Calculated properties

* ScNb4 (C2/m, monoclinic): PBEsol atomic volume 18.2 Å³/atom
* NbVN2 (Pmm2, orthorhombic), uniaxial [010] strain of +1.5%: SevenNet-0 (machine-learned potential) atomic volume 10.2 Å³/atom
* RhGa2O6 (Pnnm, orthorhombic): PET-OMat-S (machine-learned potential) atomic volume 11.1 Å³/atom
* GaSe (Fm-3m, cubic): r²SCAN+D3(BJ) atomic volume 20.1 Å³/atom [observed: GaSe (P63/mmc): volume = 24.24 Å³/atom (diffraction)]
* Ge4SiC5 (R3m, rhombohedral): rev-vdW-DF2 atomic volume 12.7 Å³/atom
* CuB2SiO6 (R-3, rhombohedral): GAM atomic volume 8.7 Å³/atom
* Mg4Mo3WN8 (Imm2), -3% biaxial strain in the (001) plane: r²SCAN atomic volume 9.2 Å³/atom
* Pt8Zr (I4/mmm, tetragonal): HSE06 atomic volume 15.6 Å³/atom
* antiperovskite Ba3SnO: r²SCAN atomic volume 32.7 Å³/atom [observed: volume = 32.34 Å³/atom (diffraction)]
* Nb3PbO6 (P6322): PBEsol atomic volume 14.2 Å³/atom
* RbMgInTe2 (Cmme, orthorhombic): r²SCAN atomic volume 41.3 Å³/atom
* Cr3Mo3Si2 (R-3, rhombohedral): PBEsol atomic volume 12.8 Å³/atom
* Mg2SnZnSe4 (C2/m, monoclinic): PBEsol atomic volume 21.4 Å³/atom
* Cd2Zn2SeTe3 (Fmm2, orthorhombic): r²SCAN atomic volume 30.2 Å³/atom
* ReOF4 (C2/c, monoclinic): r²SCAN+rVV10 atomic volume 13.6 Å³/atom [observed: volume = 14.83 Å³/atom (diffraction)]
* Au2In2Sb (P3m1, trigonal), under an applied pressure of 2 GPa: r²SCAN atomic volume 23.8 Å³/atom
* Cd4HgS4Te (Cm), +1.6% biaxial strain in the (001) plane: Stillinger-Weber (force field) atomic volume 27.0 Å³/atom
* CuNbMo14 (Cmmm), at 2 GPa: r²SCAN atomic volume 15.5 Å³/atom
* Li2KICl2 (I-42m, tetragonal): LDA atomic volume 24.7 Å³/atom
* Mg2AgAuO4 (Cmmm, orthorhombic): r²SCAN atomic volume 11.8 Å³/atom
* LiCaBN2 (I-4m2, tetragonal): r²SCAN+rVV10 atomic volume 16.1 Å³/atom
* Ga4BP5 (I-4m2, tetragonal): PBEsol atomic volume 18.2 Å³/atom
* D022 TiAl3: PET-OMat-S (machine-learned potential) atomic volume 15.8 Å³/atom
* InAl2GaP3Sb (Pm): r²SCAN atomic volume 23.7 Å³/atom